Computed values

[r²SCAN] NaAlVO4 [#82]: energy of formation = -2.65 eV/atom
[HSEsol] BaAl2H2 [P-3m1], on the lattice of BaGa2H2: density of states within about 0.2 eV of the Fermi level = 0.050 states/eV per atom
[SG4] LaPt4Pd [#187]: lowest optical phonon at the zone centre (negative if imaginary) = 45.47 cm⁻¹
[MACE-MPA-0 (machine-learned potential)] Ag2CO3 [P21/m], at 7.5 GPa (remark: without LO-TO splitting): top optical phonon = 1473 cm-1
[HSE] BaPdAgIn [#160]: calculated band gap = 0.00 eV
[TM] Al2B3N5 [#44], -1% biaxial strain in the (001) plane: energy relative to the unstrained cell = 2.694 meV/atom, mean in-plane stress, positive in tension = -5.466 GPa
[r²SCAN] Fe2PtPd [#123], +2.4% biaxial strain in the (001) plane (remark: without LO-TO splitting): top optical phonon = 239 cm-1
[HSE06+D3(BJ)] vulcanite CuTe [#59]: lowest optical phonon at the zone centre (negative if imaginary) = 69.44 cm⁻¹
[HSE] ZnSiAs2 [#122], on the lattice of ZnSiP2: calculated smallest direct gap = 1.488 eV; vs expt.: unstrained ZnSiAs2 (chalcopyrite, I-42d): smallest direct gap 2.13 eV (300 K, A transition, pseudodirect material)
[GGA-PBEsol] Mg3Rh2Cu [P4/mmm]: energy of formation = -0.31 eV/atom
[HSEsol+SOC] Zr3CoPtNiAl3 [#174]: density of states within about 0.2 eV of the Fermi level = 0.321 states/eV per atom
[PET-MAD-S 1.6 (machine-learned potential)] ordered Mg0.75Zn0.25O [#65], +2% biaxial strain in the (001) plane: energy relative to the unstrained cell = 8.302 meV/atom, mean in-plane stress, positive in tension = 6.897 GPa
[rVV10] Pb3GeSe8 [#10]: mean distance from Pb to its 6 nearest neighbours = 2.999 Å
[HSE] Na2SnBr4 [Cmmm]: calculated band gap = 3.42 eV
[PBEsol+DMFT] RuTe2 [#205], at 2 GPa: calculated band gap = 0.30 eV; vs expt.: RuTe2 (Pa-3) at ambient pressure: band gap 0.39 eV (single crystal, optical absorption)
[GGA-PBEsol] MgAg2GeSSe3 [Cm] (remark: doubtful: the gap is so narrow that the bands may be inverted): hole mass (harmonic mean over directions) = 0.139 m_e
[MACE-MPA-0 (machine-learned potential)] Sc2GeTe [#194], +3.6% uniaxial strain along [11-20], other dimensions held: energy relative to the unstrained cell = 9.906 meV/atom, uniaxial stress, positive in tension = 3.675 GPa
[PET-OMAD-S (machine-learned potential)] Ga2AlNAs2 [P3m1]: lowest optical phonon at the zone centre (negative if imaginary) = 55.01 cm⁻¹
[GGA-PBEsol] V4CN3 [#25], on the lattice of Ta4CN3: phonon-limited resistivity at 300 K = 94.2 μΩ cm
[PET-OMat-S (machine-learned potential)] Hg6SSe5 [#156]: volume = 30.2 Å³/atom
[SevenNet-0 (machine-learned potential)] BeZnCdTe3 [#9]: bulk modulus = 43 GPa
[MACE-MPA-0 (machine-learned potential)] Y3AsBi2 [#164]: lowest optical phonon at the zone centre (negative if imaginary) = 67.48 cm⁻¹
[GGA-PBEsol] Sn5GeSiC3 [#8]: energy of formation = 0.68 eV/atom
[PBE0] NaMgZnBO3Br2 [R3] (remark: without LO-TO splitting): top optical phonon = 1299 cm-1